Y3MnAl3Si2 (space group P-62m) by PBEsol → volume 18.7 Å³ per atom
ScTi2BiO6 (space group I4mm) by PET-OMat-S (machine-learned potential) → volume 14.8 Å³ per atom
Nb8Re (space group I4/mmm), at 12 GPa by r²SCAN+rVV10 → volume 16.5 Å³ per atom
GePb₅C₅Sn (space group Pmm2, orthorhombic) by r2SCAN → volume 20.2 Å³ per atom
C10H3Br2Cl2IN2 (space group P1), at 1 GPa by HSE06+D3 → volume 15.9 Å³ per atom [experiment: C10H3Br2Cl2IN2 (P1) at ambient pressure: volume 16.71 Å³/atom (110 K, diffraction)]
TaPb₂ScO₆ (space group P4/mmm, tetragonal) by r2SCAN → volume 13.5 Å³ per atom
HoSCl (space group Pmmn, orthorhombic) by CHGNet 0.3.0+D3(BJ) (machine-learned potential) → volume 25.8 Å³ per atom
GaSc₃In₂N₆ (space group Pm, monoclinic) by HSE06 → volume 11.5 Å³ per atom
Ag₂CoLa₄ (space group C2/m, monoclinic), under 6 GPa pressure by PBEsol → volume 23.1 Å³ per atom
Ga₂In₂AlN₅ (space group Immm, orthorhombic) by r2SCAN → volume 10.6 Å³ per atom
Hf2ZrCr3N6 (space group P-62m) by PET-OMat-S (machine-learned potential) → volume 9.9 Å³ per atom
MnPdHf (space group I4mm, tetragonal) by BEEF-vdW (remark: not the ground state) → volume 17.1 Å³ per atom